Task: estimate the r2SCAN+rVV10 result for copper(II) hexafluoroantimonate [P$\bar{1}$].
Answer: shear modulus μ 16.4 GPa, modulus of elasticity 41.4 GPa, Poisson's ratio σ 0.26, density ρ 4.66 g/cm³, bulk modulus of elasticity 27.8 GPa and universal anisotropic index 0.97

Q: What does r²SCAN give for Sr$_2$Al$_3$O$_6$F [P$\bar{1}$]?
A: The shear modulus μ is 49.8 GPa, the modulus of elasticity is 125 GPa, the Poisson's ratio σ is 0.26, the density ρ is 3.74 g/cm³, the bulk modulus of elasticity is 86.1 GPa and the universal anisotropic index is 0.10.

Task: estimate the r²SCAN result for YSc$_2$Ni$_4$Ge$_4$ [Immm].
Answer: shear modulus μ 86.3 GPa, modulus of elasticity 213 GPa, Poisson's ratio σ 0.24, density ρ 6.89 g/cm³, bulk modulus of elasticity 135 GPa and universal anisotropic index 0.06

Task: estimate the r2SCAN+U result for orthorhombic Nd$_2$NiO$_4$ [Cmce].
Answer: shear modulus μ 74.5 GPa, modulus of elasticity 193 GPa, Poisson's ratio σ 0.29, density ρ 7.44 g/cm³, bulk modulus of elasticity 153 GPa and universal anisotropic index 0.32

Task: estimate the r²SCAN result for diindium trisulfide [R$\bar{3}$].
Answer: shear modulus μ 26.4 GPa, modulus of elasticity 69.1 GPa, Poisson's ratio σ 0.31, density ρ 4.68 g/cm³, bulk modulus of elasticity 60.1 GPa and universal anisotropic index 0.63
Experimentally, In2S3 (I41/amd) has a bulk modulus of 63 GPa (powder, high-pressure X-ray diffraction). Experimentally, In2S3 (β, I41/amd) has a density of 4.63 g/cm³ (300 K).

Task: estimate the r²SCAN result for V$_5$Cr$_4$Ru [P4/mmm].
Answer: shear modulus μ 77.9 GPa, modulus of elasticity 200 GPa, Poisson's ratio σ 0.28, density ρ 7.31 g/cm³, bulk modulus of elasticity 153 GPa and universal anisotropic index 0.78

Q: What does r2SCAN+rVV10 give for Na$_2$LiSb [P6$_3$/mmc]?
A: The shear modulus μ is 19.4 GPa, the modulus of elasticity is 46.0 GPa, the Poisson's ratio σ is 0.19, the density ρ is 2.85 g/cm³, the bulk modulus of elasticity is 24.6 GPa and the universal anisotropic index is 0.29.

Task: estimate the r²SCAN result for DyIr2Si2 [P4/nmm, no. 129].
Answer: shear modulus μ 71.0 GPa, modulus of elasticity 190 GPa, Poisson's ratio σ 0.34, density ρ 12.1 g/cm³, bulk modulus of elasticity 196 GPa and universal anisotropic index 0.02

Q: What does r²SCAN give for CsHIF$_7$ [P$\bar{1}$]?
A: The shear modulus μ is 5.6 GPa, the modulus of elasticity is 14.8 GPa, the Poisson's ratio σ is 0.32, the density ρ is 3.94 g/cm³, the bulk modulus of elasticity is 13.3 GPa and the universal anisotropic index is 1.4.

Task: estimate the r2SCAN+rVV10 result for Y$_6$AsTe$_2$Se$_3$ [C2/m].
Answer: shear modulus μ 40.0 GPa, modulus of elasticity 102 GPa, Poisson's ratio σ 0.27, density ρ 5.95 g/cm³, bulk modulus of elasticity 75.4 GPa and universal anisotropic index 1.7

Task: estimate the r²SCAN result for K$_2$PbCr$_2$O$_8$ [R$\bar{3}$m].
Answer: shear modulus μ 19.9 GPa, modulus of elasticity 52.1 GPa, Poisson's ratio σ 0.31, density ρ 4.40 g/cm³, bulk modulus of elasticity 45.8 GPa and universal anisotropic index 0.17

Task: estimate the r²SCAN result for Ba$_3$Pt$_7$In$_2$ [R$\bar{3}$m].
Answer: shear modulus μ 41.3 GPa, modulus of elasticity 109 GPa, Poisson's ratio σ 0.33, density ρ 12.9 g/cm³, bulk modulus of elasticity 104 GPa and universal anisotropic index 0.25